## Li8GeO6 [P63cm], uniaxially strained by +1.5% along [1-100]
rigid-ion Morse (force field) results
average volume per atom: 9.6 Å³/atom
measured: unstrained Li8GeO6 (P63cm): volume 9.37 Å³/atom (diffraction)